Calculated properties

ScVGe$_{4}$ in F222 | GGA-PBE | volume per atom 16.5 Å³ per atom
zinc rhodium oxide (ZnRh$_{2}$O$_{4}$) in Fd-3m | MACE-MPA-0 (machine-learned potential) | volume per atom 11.6 Å³ per atom; vs observed: volume = 11.12 Å³/atom (diffraction)
vanadium aluminum carbide MAX phase | GGA-PBEsol | volume per atom 11.7 Å³ per atom
SrCaTi2O6 in I-42m | PET-OMAD-S (machine-learned potential) | volume per atom 11.4 Å³ per atom
Al3As2Sb in P3m1 | r²SCAN | volume per atom 25.0 Å³ per atom
As2S3 in P-1 | PBE+D3(BJ) | volume per atom 23.6 Å³ per atom; vs observed: volume = 24.42 Å³/atom (diffraction)
Hf$_{3}$Zr$_{3}$N$_{6}$SO$_{2}$ in Cm | r²SCAN | volume per atom 12.7 Å³ per atom
AuIn$_{4}$ in Ccce | GGA-PBE | volume per atom 25.9 Å³ per atom
MgCoO2 in Pmn21 | rigid-ion Morse (force field) (remark: not the ground state) | volume per atom 12.0 Å³ per atom
AgW$_{3}$ in Fm-3m | SevenNet-0 (machine-learned potential) | volume per atom 16.5 Å³ per atom
ferroelectric lithium niobate in R3c | SevenNet-0+D3(BJ) (machine-learned potential) | volume per atom 10.8 Å³ per atom; vs observed: volume = 10.63 Å³/atom (293 K, diffraction)
NiRuAl$_{2}$ in P4/mmm | PET-OMat-S (machine-learned potential) | volume per atom 12.8 Å³ per atom